{"compound": "CGaGeNOZn", "space_group": "No. 156", "method": "HSE06", "volume [Å³/atom]": 11.7}
{"compound": "ruthenium carbide RuC", "space_group": "No. 216", "method": "r2SCAN", "volume [Å³/atom]": 11.6}
{"compound": "orthorhombic Ca2Si", "method": "r2SCAN", "volume [Å³/atom]": 27.5}
{"compound": "GdH2O2Y", "space_group": "No. 115", "method": "r2SCAN", "volume [Å³/atom]": 12.6}
{"compound": "SeSi2Zn", "space_group": "No. 160", "method": "r2SCAN", "volume [Å³/atom]": 21.4}
{"compound": "LiNbIrGa", "space_group": "F-43m", "method": "r2SCAN+rVV10", "volume [Å³/atom]": 14.2}
{"compound": "MgHf2N2S2", "space_group": "R-3m", "method": "rev-vdW-DF2", "volume [Å³/atom]": 15.1}
{"compound": "As4CdGe2Zn", "space_group": "No. 82", "method": "r2SCAN+rVV10", "volume [Å³/atom]": 23.6}
{"compound": "zinc molybdenum fluoride ZnMoF5", "space_group": "No. 15", "method": "r2SCAN+U", "volume [Å³/atom]": 13.7}
{"compound": "GaSiCN", "space_group": "P3m1", "method": "r2SCAN", "volume [Å³/atom]": 10.8}
{"compound": "calcium gold oxide CaAu2O4", "space_group": "No. 88", "experimental value": "volume 12.86 Å³/atom (diffraction)", "method": "B3LYP", "volume [Å³/atom]": 13.5}
{"compound": "Ba4K2O24Sb2Sn7", "space_group": "No. 12", "method": "r2SCAN", "volume [Å³/atom]": 16.1}
{"compound": "Co2Ga2TiO8", "space_group": "C2/m", "method": "r2SCAN+U", "volume [Å³/atom]": 10.5}
{"compound": "AuSbTe", "space_group": "No. 156", "method": "r2SCAN+rVV10", "volume [Å³/atom]": 25.2}
{"compound": "Mn-Fe-Co compound MnFe2Co", "space_group": "No. 216", "method": "r2SCAN", "volume [Å³/atom]": 12.0}
{"compound": "Cs2NaPd3IrTe6", "space_group": "R-3m", "method": "r2SCAN+rVV10", "volume [Å³/atom]": 30.2}